DFT results

According to PET-OMAD-S (machine-learned potential), CsCl-type CsI (Pm3̄m, #221) has a G_VRH of 8.13 GPa, a Young's modulus (Voigt–Reuss–Hill average) of 19.92 GPa, an elastic constant C11 of 25.14 GPa, an elastic constant C12 of 5.59 GPa, an elastic constant C44 of 7.18 GPa and a highest Gamma-point phonon wavenumber of the calculated cell of 66.22 cm⁻¹. When it is measured, the shear modulus is 7.2 GPa, the Young's modulus is 18 GPa (cubic, 293 K, polycrystal average from single-crystal data), the C11 is 24.46 GPa (CsCl type, single crystal, 298 K), the C12 is 6.61 GPa (CsCl type, single crystal, 298 K) and the C44 is 6.29 GPa (CsCl type, single crystal, 298 K, adiabatic). According to B3LYP, wurtzite BP has a calculated minimum direct band gap of 4.253 eV. Experiment gives BP (F-43m) a smallest direct gap of 4.25 eV (film, photo- and electroreflectance). At the PBEsol level, rock-salt TiC (Fm-3m) (+1.6% biaxial strain in the (001) plane, other dimensions held) shows a mean nearest-neighbour distance of 2.147 Å, a shortest C–neighbor distance in the first coordination shell of 2.147 Å and a maximum distance from C to its first-shell neighbors of 2.181 Å. At the PBEsol level, AlCu (Pmmn, #59) shows a heat of formation of -0.16 eV per atom. Measurements on AlCu (C2/m) find a formation enthalpy of -9.5 kcal/mol, or -0.206 eV/atom (298 K).